Computed values

Compound & Symmetry & System & Functional & Result & measured \\
\hline
In$_2$Ga$_4$O$_9$ & No. 12 & - & HSE06, on the structure from r2SCAN & ε$_∞$ (HSE06) 3.65 & - \\
TeSe$_2$ & No. 164 & - & Boltzmann equation in r2SCAN+rVV10 & mean relative spectral width of the phonon modes at room temperature from Boltzmann transport theory at the r²SCAN level 8.32 % & - \\
Sc$_4$SeS$_5$ & No. 8 & temperature: 300 & r²SCAN & max. principal κ$_L$ (300 K, BTE, r2SCAN) 4.83 W/(m K); mean κ$_{lat}$ at room temperature with no phonon–isotope scattering (r2SCAN phonon BTE) 4.50 W/(m K); four-phonon (4ph) share of scattering among the phonons responsible for heat transport at room temperature from the Peierls–Boltzmann equation in r2SCAN 3.7 %; phonon mean-free-path at a normalised accumulated thermal conductivity of 0.5 at room temperature (Peierls–Boltzmann equation, r²SCAN) 38.8 nm; r2SCAN phonon thermal conductivity in the a direction at room temperature from Boltzmann transport theory 4.80 W/(m K); lattice contribution to the thermal conductivity along b at room temperature (Boltzmann transport, r2SCAN meta-GGA) 4.49 W/(m K) & - \\
PdZrF$_6$ & No. 148 & - & HSE06 & computed band gap 4.36 eV & - \\
Ni$_2$Co(PO$_4$)$_2$ & No. 4 & - & r2SCAN+U, for one domain at 0 K & absolute c-axis piezoelectric strain coefficient d$_{33}$ 0.0 pC/N & - \\
Ba$_2$Ag$_3$InSn$_4$(11-3) slab & No. 5 & - & r²SCAN & surface energy γ 0.56 J/m2 & - \\
orthorhombic PdS$_2$ & No. 61 & - & r2SCAN+rVV10 & max. principal κ$_L$ (300 K, BTE, r2SCAN) 34.36 W/(m K) & - \\
CaF2-type NiSi$_2$ & - & - & r2SCAN, from the Fermi surface & average plasma frequency 5.46 eV & plasma energy 4.6 eV (Drude fit to optical constants) \\
TaNi$_6$In & No. 194 & - & r2SCAN+rVV10 & ΔE$_f$ -0.20 eV per atom & - \\
Fe$_2$Co$_3$ & No. 139 & pH: 7 & a Pourbaix diagram (r2SCAN, with tabulated energies of ions and oxides) & aqueous decomposition free energy ΔG$_{pbx}$ at 1.23 V and pH 7 3.03 eV per atom; atomic fraction lost to dissolution or gas evolution at pH 7 and 1.23 V (excluding O and H) 0.00 %; V(O-containing solid products)/V(parent) at pH 7, E = 1.23 V 2.5 & - \\
YCo$_3$Ni$_2$ & No. 191 & - & r²SCAN & net magnetization 0.97 Bohr magnetons per atom & - \\
CuPbTlAs2S5 & #2 & - & r2SCANh, of the electrons alone, at long wavelengths & Δn 0.300; real part of the refractive index 2.735 & - \\